cesium tin trichloride in Pnma, no. 62
functional: DFT-HSE06
calculated band gap: 3.89 eV
measured: CsSnCl3 (cubic perovskite, Pm-3m): band gap 2.83 eV (powder, 300 K, UV-visible diffuse reflectance)

L12 PtNi<sub>3</sub> in Pm-3m, no. 221
functional: WC
lowest optical phonon at the zone centre (negative if imaginary): 186.1 cm⁻¹

Au5Ag in P4/mmm
functional: SOGGA
remark: doubtful
density of states within about 0.2 eV of the Fermi level: 0.250 states/eV per atom

Sr2CP2BrI in Cm
functional: DFT-r2SCAN
static dielectric constant: 9.3